First-principles data

crystal; space group; system; observed; functional; remark; result
Ag5AsSc; P4/mmm, No. 123; -; -; r2SCAN meta-GGA; -; "lattice constant a 4.278 Å; lattice constant c 7.376 Å; density 8.110 g/cm³; mean distance to the nearest neighbour 2.780 Å; shortest distance from Sc to its first shell of neighbours 2.937 Å; longest distance from Sc to its first shell of neighbours 3.025 Å"
FeMn; Cmmm, No. 65; -2.4% biaxial strain in the (010) plane; -; DFT (PBEsol); doubtful; "lattice constant a 3.385 Å; lattice constant b 10.61 Å; lattice constant c 3.389 Å; density 9.066 g/cm³; mean distance to the nearest neighbour 2.395 Å; shortest distance from Mn to its first shell of neighbours 2.395 Å"
CdCoCsH6; P312, No. 149; at 3 GPa; -; HSE06 hybrid DFT; -; "lattice constant a 4.689 Å; lattice constant c 6.055 Å; density 4.470 g/cm³; mean distance to the nearest neighbour 1.717 Å"
Ta2IrAl5; C2/m; +1.2% uniaxial strain along [010]; -; r2SCAN meta-GGA; -; "lattice constant a 9.750 Å; lattice constant b 5.679 Å; lattice constant c 5.516 Å; density 9.031 g/cm³; mean distance to the nearest neighbour 2.758 Å; shortest distance from Al to its first shell of neighbours 2.758 Å"
Cd2STe4Zn3; R3m, No. 160; -; -; r2SCAN meta-GGA; -; "lattice constant a 4.342 Å; lattice constant c 53.72 Å; density 5.470 g/cm³; mean distance to the nearest neighbour 2.597 Å"
NiSe4W; P2/c, No. 13; +0.75% uniaxial strain along [100]; -; r2SCAN meta-GGA; -; "lattice constant a 5.473 Å; lattice constant b 6.966 Å; lattice constant c 6.066 Å; density 8.023 g/cm³; mean distance to the nearest neighbour 2.422 Å; shortest distance from Ni to its first shell of neighbours 2.404 Å"
V3Zn; Pm-3m, No. 221; spins ferromagnetic; -; DFT (PBEsol); -; "lattice constant a 3.742 Å; density 6.915 g/cm³; mean distance to the nearest neighbour 2.646 Å"
LaN4Sr5; C2/m, No. 12; +1% biaxial strain in the (100) plane; -; r2SCAN meta-GGA; -; "lattice constant a 16.55 Å; lattice constant b 3.835 Å; lattice constant c 7.844 Å; density 4.302 g/cm³; mean distance to the nearest neighbour 2.567 Å; shortest distance from Sr to its first shell of neighbours 2.513 Å"
Pb2TiO4; I4/mmm; at 12 GPa; -; HSE06 hybrid DFT; -; "lattice constant a 3.807 Å; lattice constant c 12.55 Å; density 9.610 g/cm³; mean distance to the nearest neighbour 2.070 Å; shortest distance from O to its first shell of neighbours 1.904 Å; longest distance from O to its first shell of neighbours 1.965 Å"
CsAlS2; C2/c; -1.5% uniaxial strain along [010]; -; HSE06 hybrid DFT; -; "lattice constant a 7.688 Å; lattice constant b 12.26 Å; lattice constant c 5.795 Å; density 2.938 g/cm³; mean distance to the nearest neighbour 2.608 Å; shortest distance from Cs to its first shell of neighbours 3.674 Å"
C4H12I4N2; P-1, No. 2; -; a = 6.515, b = 7.495, c = 8.13 Å (single crystal, 295 K, single-crystal X-ray diffraction, on the paper's own axes); HSE06 hybrid DFT; -; "lattice constant a 6.507 Å; lattice constant b 7.690 Å; lattice constant c 8.554 Å; density 2.783 g/cm³; mean distance to the nearest neighbour 1.362 Å; shortest distance from C to its first shell of neighbours 1.089 Å"
AlMgPt2; P4/mmm, No. 123; -; -; r2SCAN meta-GGA; -; "lattice constant a 2.907 Å; lattice constant c 7.075 Å; density 12.26 g/cm³; mean distance to the nearest neighbour 2.659 Å"
GeNi6Pt; P-6m2, No. 187; no spin; -; DFT (PBEsol); -; "lattice constant a 5.022 Å; lattice constant c 4.139 Å; density 11.39 g/cm³; mean distance to the nearest neighbour 2.487 Å"
Ni2Pt5; I4/mmm, No. 139; +1% uniaxial strain along [110]; -; DFT (PBEsol); -; "lattice constant a 2.749 Å; lattice constant c 25.53 Å; density 18.82 g/cm³; mean distance to the nearest neighbour 2.597 Å; shortest distance from Pt to its first shell of neighbours 2.570 Å; longest distance from Pt to its first shell of neighbours 3.111 Å"
MgSc2N; P63/mmc; -; -; r2SCAN meta-GGA; -; "lattice constant a 3.238 Å; lattice constant c 15.76 Å; density 2.976 g/cm³; mean distance to the nearest neighbour 2.482 Å; shortest distance from Mg to its first shell of neighbours 3.238 Å; longest distance from Mg to its first shell of neighbours 3.305 Å"
Hf2NSc; P63/mmc, No. 194; -; -; r2SCAN meta-GGA; -; "lattice constant a 3.222 Å; lattice constant c 15.66 Å; density 9.814 g/cm³; mean distance to the nearest neighbour 2.496 Å; shortest distance from Hf to its first shell of neighbours 2.254 Å; longest distance from Hf to its first shell of neighbours 2.254 Å"
O6RuTi2; P312, No. 149; -1.5% biaxial strain in the (0001) plane; -; r2SCAN meta-GGA; -; "lattice constant a 4.854 Å; lattice constant c 4.500 Å; density 5.295 g/cm³; mean distance to the nearest neighbour 1.961 Å; shortest distance from Ru to its first shell of neighbours 1.975 Å; longest distance from Ru to its first shell of neighbours 1.975 Å"
CN4Si2; Aea2, No. 41; +0.5% uniaxial strain along [010]; CN4Si2 (Aea2): a = 5.44, b = 13.58, c = 4.81 Å (powder, diffraction, on the paper's own axes); HSE06 hybrid DFT; -; "lattice constant a 5.467 Å; lattice constant b 13.97 Å; lattice constant c 4.853 Å; density 2.226 g/cm³; mean distance to the nearest neighbour 1.490 Å; shortest distance from N to its first shell of neighbours 1.200 Å"
S4Se4TaW3; Imm2, No. 44; -; -; r2SCAN+D3(BJ); -; "lattice constant a 3.273 Å; lattice constant b 25.42 Å; lattice constant c 5.663 Å; density 8.294 g/cm³; mean distance to the nearest neighbour 2.456 Å"
lead dioxide; C2/m, No. 12; -; PbO2 (plattnerite (tetragonal), P42/mnm): density 9.4 g/cm³; r2SCAN meta-GGA; -; "lattice constant a 15.60 Å; lattice constant b 3.406 Å; lattice constant c 5.006 Å; density 9.005 g/cm³; mean distance to the nearest neighbour 2.167 Å; β of the conventional cell 95.72 °"
Ti2PtNiSi2; R3m; +1.2% uniaxial strain along [11-20]; -; r2SCAN meta-GGA; -; "lattice constant a 4.040 Å; lattice constant c 19.77 Å; density 7.175 g/cm³; mean distance to the nearest neighbour 2.423 Å; shortest distance from Pt to its first shell of neighbours 2.503 Å; longest distance from Pt to its first shell of neighbours 2.550 Å"
Cl5Hf2O; I4/mmm, No. 139; -1% biaxial strain in the (001) plane; -; r2SCAN meta-GGA; -; "lattice constant a 6.929 Å; lattice constant c 8.949 Å; density 4.253 g/cm³; mean distance to the nearest neighbour 2.276 Å; shortest distance from O to its first shell of neighbours 1.930 Å; longest distance from O to its first shell of neighbours 1.930 Å"
GaIn2N5Sc2; R3m, No. 160; -; -; DFT (PBEsol); -; "lattice constant a 3.202 Å; lattice constant c 38.50 Å; density 6.691 g/cm³; mean distance to the nearest neighbour 2.230 Å; shortest distance from Sc to its first shell of neighbours 2.225 Å; longest distance from Sc to its first shell of neighbours 2.231 Å"
As3N5; C2/c, No. 15; -; -; r2SCAN meta-GGA; -; "lattice constant a 8.830 Å; lattice constant b 6.212 Å; lattice constant c 9.901 Å; density 4.009 g/cm³; mean distance to the nearest neighbour 1.733 Å; β of the conventional cell 115.9 °"